{"compound": "alpha-NaAlO₂", "system": "neutral O-site vacancy, +1.2% biaxial strain in the (0001) plane of the ordered structure, 28-atom supercell, referenced to the pure elements", "method": "SevenNet-0 (machine-learned potential)", "formation energy E_f [eV]": 7.80}
{"compound": "MoGeO₄", "space_group": "Cmmm", "method": "r²SCAN", "remark": "not the ground state", "net spin moment [Bohr magnetons per atom]": 0.19}
{"compound": "ZnAl₂", "space_group": "P3̄m1", "system": "Ni-on-Zn substitution, biaxially strained by -3% in the (0001) plane ({111} in cubic notation), substituted fraction 1/9", "method": "LAK", "remark": "doubtful", "electronic density of states near the Fermi level (within about 0.4 eV) [states/eV per atom]": 0.318}
{"compound": "SrCdSnH₂", "space_group": "P3m1", "method": "RPBE", "ΔH_f [eV per atom]": -0.29}
{"compound": "GaAs (110) surface", "system": "4.1 Å thick film", "method": "PBE", "electron affinity χ [eV]": 3.72, "expt.": "electron affinity 4.07 eV (single crystal, (110) face, photoelectric threshold minus gap)"}
{"compound": "W₄Cr", "space_group": "R3̄m", "method": "PET-OMat-S (machine-learned potential)", "single-crystal elastic constant C44 [GPa]": 128.0, "ν_H": 0.300, "polycrystalline P-wave velocity [km s⁻¹]": 5.106, "polycrystalline transverse sound velocity [km s⁻¹]": 2.729, "Debye temperature Θ_D from the average sound velocity [K]": 365.2}
{"compound": "K₂HCl", "space_group": "R3̄m", "system": "neutral H-site vacancy, 28-atom host supercell", "method": "PBE", "computed widest DOS gap near the Fermi level E_F [eV]": 2.390, "computed gap between the highest occupied and lowest unoccupied levels [eV]": 0.581}
{"compound": "alpha-MoSi2", "space_group": "I4/mmm", "system": "(001) surface, 15.7 Å film", "method": "PBEsol", "surface energy per unit area [J/m²]": 2.62}
{"compound": "MgZnGe₄O₁₀", "space_group": "Amm2", "method": "PBE", "modulus of rigidity (Hill average) [GPa]": 66.82, "E_VRH [GPa]": 176.3, "largest normal-mode wavenumber at the simulation cell's Brillouin-zone center [1/cm]": 809.7, "ΔH_mix relative to MgGe₂O₅ (Cmcm) and ZnGe₂O₅ (Cmcm) [meV atom⁻¹]": 0.241, "ν_H": 0.320, "polycrystalline P-wave velocity [km s⁻¹]": 7.064}
{"compound": "CuAl2-type AgIn₂", "system": "neutral N at an interstitial site, Ag-rich limit, 24-atom supercell", "method": "PBE", "formation energy E_f [eV]": 1.69}
{"compound": "Ga₄C₃", "space_group": "R3̄m", "method": "PET-OMAD-S (machine-learned potential)", "lowest optical phonon frequency at Γ (imaginary shown as negative) [1/cm]": 89.72}
{"compound": "InGaAl₁₀As₁₂", "space_group": "Amm2", "method": "r²SCAN", "ΔH_f [eV per atom]": -0.59}
{"compound": "ScInSi₂O₇", "space_group": "C2", "system": "Sb-on-Si substitution, 1 out of 6", "method": "LDA", "remark": "doubtful: it includes the strain energy of another functional's geometry", "energy of substitution [eV]": 6.46}
{"compound": "InGaZnO₄ (112̄0) surface", "space_group": "R3m", "system": "5.0 Å thick film", "method": "PBEsol", "electron affinity χ [eV]": 4.92}
{"compound": "Y2CH2", "space_group": "P-3m1", "method": "PBE", "remark": "doubtful", "electronic density of states near the Fermi level (within about 0.2 eV) [states/eV per atom]": 0.086}
{"compound": "zinc blende ZnS (110) surface", "space_group": "F4̄3m", "system": "9.5 Å thick film", "method": "PBEsol", "computed direct gap E_g,dir [eV]": 2.387, "expt.": "bulk ZnS (zinc-blende, F-43m): band gap 3.67 eV (298 K, direct, optical absorption)"}
{"compound": "Si₃C", "space_group": "R3̄m", "system": "neutral Si-site vacancy (next to 3 C), Si-rich limit, 32-atom supercell", "method": "r²SCAN", "formation energy E_f [eV]": 3.49}
{"compound": "ordered Sr₀.₅Ca₀.₅Mg₂ (101̄0) surface", "space_group": "P6₃mc", "system": "5.5 Å thick film", "method": "PBEsol", "work function Φ [eV]": 2.87}
{"compound": "InGaSSe", "space_group": "Cm", "system": "sheet, 1 layer", "method": "PBE0@PBE", "remark": "doubtful", "electron affinity χ [eV]": 3.45}
{"compound": "NiPt (101̄0) surface", "space_group": "R3̄m", "system": "6.2 Å thick film", "method": "PBEsol", "work function Φ [eV]": 5.31}
{"compound": "Fe", "space_group": "Fm-3m", "method": "EAM (force field)", "cell volume per atom [Å³ per atom]": 12.2, "expt.": "volume 11.58 Å³/atom (diffraction)"}
{"compound": "LuScPt₂Bi₂ (112̄0) surface", "space_group": "R3m", "system": "9.3 Å thick film", "method": "PBE", "remark": "doubtful: the gap is so narrow that the bands may be crossed or inverted", "computed direct gap E_g,dir [eV]": 0.118}
{"compound": "HfTiGeSi₃", "system": "(100) slab, film thickness ~9 Å, plane indexed on the ordered lattice, Pt replacing the outermost Ge atoms", "method": "PBEsol", "electronic density of states near the Fermi level (within about 0.2 eV) [states/eV per atom]": 0.560}
{"compound": "PbCdSeTe (112̄0) surface", "space_group": "R3m", "system": "4.3 Å thick film", "method": "r²SCAN", "electron affinity χ [eV]": 3.32}